{"formula": "B19 TiPt", "sg": "Pmma", "xc": "r2SCAN+rVV10", "volume [Å³ per atom]": 15.3, "measured": "TiPt (Pm-3m): volume 16.26 Å³/atom (diffraction)"}
{"formula": "Nd3Te4", "sg": "I-43d", "xc": "PBEsol", "remark": "4f moments left out", "net magnetic moment [μB per atom]": 0.00}
{"formula": "carlinite (Tl₂S)", "xc": "PBE0", "calculated band gap [eV]": 1.82, "measured": "band gap 1.12 eV (anti-CdI2-type superstructure, optical absorption)"}
{"formula": "famatinite-type Cu₃SbSe₄", "xc": "HSE06", "volume [Å³ per atom]": 22.9, "measured": "volume 22.59 Å³/atom (diffraction)"}
{"formula": "cubic Dy₂O₃ (dysprosium oxide)", "sg": "Ia-3", "xc": "HSE06+D3", "volume [Å³ per atom]": 14.5, "measured": "volume 15.01 Å³/atom (diffraction)"}
{"formula": "rock-salt RbI", "sg": "Fm-3m", "xc": "HSE06+D3", "calculated band gap [eV]": 5.02, "measured": "band gap 6.1 eV (rocksalt)"}
{"formula": "B20 CrSi", "xc": "MACE-MPA-0 (a learned potential that was trained on PBE), at its own relaxed structure and not DFT's", "formation energy [eV per atom]": -0.31, "measured": "formation enthalpy -53.3 kJ/mol (298 K, Knudsen effusion mass spectrometry)"}
{"formula": "Ga₅Y₃O₁₂ garnet", "xc": "HSE06+D3", "volume [Å³ per atom]": 11.3, "measured": "volume 11.55 Å³/atom (diffraction)"}
{"formula": "perovskite MgKF₃", "xc": "r2SCAN+D3", "remark": "the highest polar mode's", "TO phonon at Γ [cm⁻¹]": 490}
{"formula": "cubic Hf3N4", "sg": "I-43d", "xc": "optB88-vdW", "elastic constant C33 [GPa]": 419, "elastic constant C44 [GPa]": 118, "elastic constant C66 [GPa]": 118}
{"formula": "orthorhombic RbSb (rubidium antimonide)", "sg": "P2₁2₁2₁", "xc": "r²SCAN", "calculated least direct gap [eV]": 0.83, "measured": "band gap 0.88 eV"}
{"formula": "zinc-blende HgSe", "sg": "F-43m", "xc": "AM05", "TO phonon at Γ [cm⁻¹]": 119, "measured": "zone-centre TO phonon 130 cm⁻¹"}
{"formula": "tetragonal CsPb2Br5", "sg": "I4/mcm", "xc": "r2SCAN0", "elastic constant C33 [GPa]": 14.7, "elastic constant C44 [GPa]": 8.6, "elastic constant C66 [GPa]": 15.6}
{"formula": "7M-Ta₂Ca₂O₇", "xc": "RPBE", "lattice constant a [Å]": 12.936, "lattice constant b [Å]": 7.515, "lattice constant c [Å]": 43.350, "cell angle β [degrees]": 95.69}
{"formula": "2H-WSe₂", "sg": "P6₃/mmc", "xc": "PBEsol, harmonic, on the crystal relaxed again in that", "remark": "without LO-TO splitting", "highest zone-center phonon frequency [cm⁻¹]": 306, "measured": "highest zone-centre phonon 310 cm⁻¹ (resonant Raman scattering)"}
{"formula": "ErPdSb", "sg": "F-43m", "xc": "SCAN", "bulk modulus [GPa]": 107}
{"formula": "cubic Lu-Ir compound LuIr₂", "sg": "Fd-3m", "xc": "PBEsol", "lattice constant a [Å]": 7.430, "measured": "a = 7.453 Å (diffraction)"}
{"formula": "monoclinic VAg₃O₄", "xc": "B3LYP", "calculated least direct gap [eV]": 3.05}
{"formula": "B2 NiGa", "sg": "Pm-3m", "xc": "BEEF-vdW, with its ensemble's spread", "formation energy [eV per atom]": -0.33, "measured": "formation enthalpy -91 kJ/mol (B2)"}
{"formula": "cubic Pd-Ti-In compound Pd₂TiIn", "sg": "Fm-3m", "xc": "r2SCAN+D3", "lattice constant a [Å]": 6.364, "measured": "a = 6.365 Å"}
{"formula": "cubic perovskite CaCsCl₃", "xc": "r2SCAN0", "calculated band gap [eV]": 7.89}
{"formula": "alpha-TeO₂", "sg": "P4₁2₁2", "xc": "r2SCANh", "calculated least direct gap [eV]": 4.22, "measured": "smallest direct gap 3.79 eV (alpha-TeO2 (paratellurite), powder, diffuse reflectance spectroscopy)"}
{"formula": "L12 Rh₃Zr", "sg": "Pm-3m", "xc": "optB88-vdW", "bulk modulus [GPa]": 216}
{"formula": "tetragonal V₅Ge₃ (vanadium germanide)", "sg": "I4/mcm", "xc": "revPBE+D3", "net magnetic moment [μB per atom]": 0.00}
{"formula": "NaB3O5", "sg": "P21/c", "xc": "PBEsol", "volume [Å³ per atom]": 11.2, "measured": "volume 11.12 Å³/atom (diffraction)"}
{"formula": "1T-VCl₂", "xc": "LAK", "spin moment of V [μB]": 2.50}
{"formula": "CrOCl", "sg": "Pmmn", "xc": "vdW-DF3-opt2", "spin moment of Cr [μB]": 2.34}
{"formula": "VMoO5", "sg": "P4/n", "xc": "r2SCAN+D4", "spin moment of V [μB]": 0.61, "measured": "ordered moment 0.41 μB (for V, 2 K, neutron powder diffraction)"}
{"formula": "Cr5Si3", "sg": "I4/mcm", "xc": "PBE0", "remark": "in its own antiferromagnetic order", "net magnetic moment [μB per atom]": 0.00}
{"formula": "ThMn12-type Be₁₂Ti", "xc": "MS2", "formation energy [eV per atom]": -0.13}
{"formula": "Co2TiSi", "sg": "Fm-3m", "xc": "HSE06", "lattice constant a [Å]": 5.731, "measured": "a = 5.744 Å (powder XRD)"}
{"formula": "tetragonal CuBaSF", "sg": "P4/nmm", "xc": "B3LYP", "volume [Å³ per atom]": 20.2}